With r²SCAN, from the optical spectrum, we obtain for LiAuSn [#194] an intraband plasma frequency of 6.49 eV.
Calculations on CaLaBe2Si2 [P-3m1] with DFT-PBEsol yield an ω_ln of 22.2 meV, a London penetration depth λ_L in the clean limit of 81 nm, a clean-limit coherence length of 1847 nm and a product λ⟨ω²⟩ of EPC constant and mean square phonon frequency of 343 meV².
Calculations on Ru2Be3 [P4/mbm] with DFT (r2SCAN) yield an E_f of -0.4 eV per atom.
With the Bethe-Salpeter equation (on r²SCAN's bands), we obtain for VSbO4 [#15] (gap: G0W0) a BSE-calculated electron–hole binding energy of the lowest-lying spin-singlet exciton of 0.526 eV, an E(first bright exciton) − E(S_1) of 0.000 meV, a splitting between the lowest singlet and the first non-dark singlet of 0.000 meV, a first bright exciton's total oscillator strength of 1.91 per nm³, a lowest bright exciton oscillator strength for optimally polarised light of 5.7 per nm³ and a singlet–triplet exchange splitting of the lowest exciton of 239.7 meV.
With DFT-PBEsol, we obtain for Ho2MgTiO6 [#14] (remark: 4f moments left out) a net spin moment of 0.0 μ_B/atom.
Calculations on Au3Sc2InO6 [P63/mcm] with an independent-particle absorption spectrum (r²SCAN+rVV10, shifted to HSE06's gap) yield a birefringence at 589 nm of 0.342, an optical constant n at 589 nm of 2.58 and a theoretical energy of the absorption threshold above the fundamental gap of 0.60 eV.
With hybrid DFT (HSE06), we obtain for cubic CsSnCl3 [#221] a theoretical lowest direct bandgap of 1.30 eV. In the lab, CsSnCl3 (Pm-3m) shows a band gap of 2.83 eV (cubic perovskite, powder, 300 K, UV-visible diffuse reflectance).
Calculations on Cd2CoTaO6 [#148] (temperature: 300) with Boltzmann equation in PET-MAD, on a structure that the potential relaxed and DFT didn't yield a wave-like tunneling fraction of κ_L at 300 K from the Boltzmann transport equation with a machine learning potential of 14 %, a relative weight of the four-phonon channel in the scattering of phonons that carry heat, from MLIP-based Boltzmann transport at 300 K of 17 % and a Λ_50 at 300 K (phonon BTE, MLIP) of 3.3 nm.